NbSI2 [C2] | HSE06+D3 | calculated smallest direct gap: 1.416 eV
B2 strontium telluride | TPSS | calculated smallest direct gap: 0.518 eV; vs lab value: SrTe (Fm-3m): smallest direct gap = 3.6 eV (optical spectroscopy)
CO2 [Pa-3] | TM | calculated smallest direct gap: 6.910 eV
post-aragonite calcium carbonate | M08-HX | calculated smallest direct gap: 9.713 eV
CdHgSi2P4 [I-4] | HISS | calculated smallest direct gap: 2.271 eV | hole mass (harmonic mean over directions): 0.310 m_e
CaSO3 [P21/c] | GW (G0W0 from PBEsol) | calculated smallest direct gap: 7.588 eV
Pb7SnS6Se2 [C2/m] | CAM-B3LYP | calculated smallest direct gap: 3.005 eV
Bi2WO6 [Aea2], -2% biaxial strain in the (100) plane | HSE06 hybrid DFT | calculated smallest direct gap: 3.310 eV | hole mass (harmonic mean over directions): 5.701 m_e | energy relative to the unstrained cell: 4.550 meV/atom | mean in-plane stress, positive in tension: -2.617 GPa
BiF3 [P63/mmc], at 2.5 GPa | r²SCANh | calculated smallest direct gap: 6.768 eV | median energy of the optical transitions: 9.253 eV
monoclinic barium bismuthate [C2/m], under an applied pressure of 12 GPa | r²SCAN+SOC | calculated smallest direct gap: 1.543 eV
β-CuCNS [P6_3mc], -4.5% [11-20] uniaxial strain, lateral dimensions fixed | DFT-LDA | calculated smallest direct gap: 2.438 eV; vs lab value: CuCNS (rhombohedral beta-CuCNS, R3m): smallest direct gap = 3.84 eV (film, UV-vis absorption)
SiNH6F [R3m], under an applied pressure of 0.5 GPa | B3PW91 | calculated smallest direct gap: 7.057 eV | median energy of the optical transitions: 12.56 eV
In2AlPAs2 [Pm], +2% [001] uniaxial strain, lateral dimensions fixed | HSE06 hybrid DFT | calculated smallest direct gap: 0.895 eV
BaPd2O4 [P2_1/m] | N12-SX | calculated smallest direct gap: 2.436 eV
ZrTiGe2O8 [I-4], biaxially strained by +1.2% in the (001) plane | DD-r²SCANH | calculated smallest direct gap: 4.774 eV
MgPbSSe [R3m] | HSE06 hybrid DFT | calculated smallest direct gap: 1.749 eV
hafnium trisulfide [P2_1/m], uniaxial [100] strain of -1.5% | SCAN0 | calculated smallest direct gap: 2.935 eV; vs lab value: HfS3 (monoclinic ZrSe3-type, P21/m): smallest direct gap = 2.3 eV (nanostructure, UV-vis-NIR absorption)
Na2AlH5 [P4/mmm], +1.2% biaxial strain in the (110) plane | DD-PBE0 | calculated smallest direct gap: 4.646 eV | median energy of the optical transitions: 9.600 eV
La7YO12 [Pm] | HSE06 hybrid DFT | calculated smallest direct gap: 4.106 eV
neon [P6_3/mmc] | RS-DDH | calculated smallest direct gap: 21.11 eV; vs lab value: Ne (solid, Fm-3m): band gap = 21.58 eV
Cd3PbSeTe3 [P3m1], on the lattice of Cd3HgSeTe3 | HSE06 hybrid DFT | calculated smallest direct gap: 1.540 eV
In4AlP3Sb2 [Imm2], in the In4AlAs3Sb2 lattice | HSE06 hybrid DFT | calculated smallest direct gap: 0.398 eV
BN [F-43m], +2% biaxial strain in the (111) plane | PBE0 | calculated smallest direct gap: 10.85 eV; vs lab value: BN (hexagonal layered, P63/mmc): smallest direct gap = 6.36 eV (film, 300 K, photocurrent excitation spectroscopy)
W2TiMoS8 [P3m1] | HSE06 hybrid DFT (remark: doubtful: the gap is so narrow that the bands may be crossed or inverted) | calculated smallest direct gap: 1.624 eV